{"formula": "hydroxyl-covered β-Ga2O3(010) (terminal OH: 5.8/nm², bridging OH: 5.8/nm²) after an uptake of 0.7 HF/nm²", "case": "removal of one surface atom as H2O(g), 1.37 nm² surface cell", "xc": "HSE06//r2SCAN+rVV10", "remark": "not checked against measurements; an upper bound", "ΔE_removal at the most favorable site found, with any ligands drawn from the surface [eV]": 0.68}
{"formula": "RhAl", "sg": "Pm-3m", "case": "slip by 1/2[1-11] on (110)", "xc": "r2SCAN", "remark": "not checked against measurements; the energy rises all the way to the end", "unstable stacking fault energy γ_usf with relaxation only normal to the slip plane [mJ/m²]": 1314, "position of the unstable stacking fault as a fraction of the slip vector (normal relaxation only)": 1}
{"formula": "the product complex of the gas-phase ligand exchange Zn(CH3)2 + BH3 → ZnH(CH3) + BH2CH3", "case": "singlet", "xc": "ωB97X-D3(BJ)", "ΔS with respect to the free reactants at 298 K and 1 bar [J/(mol K)]": -130.0, "internuclear distance R(Zn–B) of the additional bond between the two reactant fragments [angstrom]": 2.15, "Zn-B MBO (additional reactant–reactant bond)": 0.26, "internuclear distance R(Zn–H) of the additional bond between the two reactant fragments [angstrom]": 1.76, "Zn-H MBO (additional reactant–reactant bond)": 0.40, "sum of Hirshfeld atomic charges Σq over the fragment from reactant 1 [e]": 0.24}
{"formula": "baddeleyite-type HfO2", "case": "B interstitial defect, charge -2, spin 1/2, about C1 symmetry, nucleus: Hf with 7 O at 2.03 to 2.29 Å and 1 B at 2.55 Å, 2.55 Å from the atom with the most spin", "xc": "r2SCAN on HSE06 geometries", "remark": "this charge is never the stable one", "local spin population from Voronoi analysis [electrons]": 0.147}
{"formula": "substrate-free ZrO2 film with a thickness of 6 cation layers, cut parallel to the (001) plane of the polar Pca21 crystal", "case": "polar axis c, with 1 × (3 O replaced by 2 N) on each face per 27 Å² cell, faces named by its polarization as cut", "xc": "PBEsol on r2SCAN+rVV10 geometries", "remark": "not checked against measurements; the film left that phase as it relaxed, and what it became depends on the search; rough, as the bare film leaves this phase", "formation energy from the clean slab per 2 N substituted for 3 O (NH3 consumed, H2O released, negative if exothermic) [eV]": 4.680}
{"formula": "Ca-doped monoclinic ZrO2 (P21/c) with Ca on 3.12% of cation sites and charge-compensating vacancies on 1.56% of O sites", "case": "in-plane cell vectors of the polar phase's (001) plane scaled by +2% biaxial strain, own orientation of lowest energy, one special quasi-random Zr31CaO63 cell", "xc": "r2SCAN+rVV10", "remark": "not checked against measurements", "minimum pseudocubic lattice parameter [angstrom]": 5.165, "intermediate axis length of the pseudocubic unit cell [angstrom]": 5.166, "longest pseudocubic lattice parameter [angstrom]": 5.378}
{"formula": "O_i in a-InGaZnO4 (quench rate 3 K/ps)", "case": "at a site where it rests at charge 0 as a peroxide ion, with O bonded to Ga at 2.04 Å, Zn at 2.13 Å, In at 2.27 Å, and O bonded to In at 2.16 Å, In at 2.20 Å", "xc": "HISS", "remark": "a learned potential made the glass; not checked against measurements, and a related check on crystals missed; a single hole may be bound too weakly; one site in one model", "(2-/-) charge transition level below the CBM [eV]": 1.97, "(2-/-) charge transition level above the VBM [eV]": 1.42}
{"formula": "BaAuSn3", "sg": "I4mm", "measured": "a = 4.997, c = 11.111 Å (293 K, diffraction)", "xc": "r2SCAN", "cell parameter a [angstrom]": 5.059, "c [angstrom]": 11.183}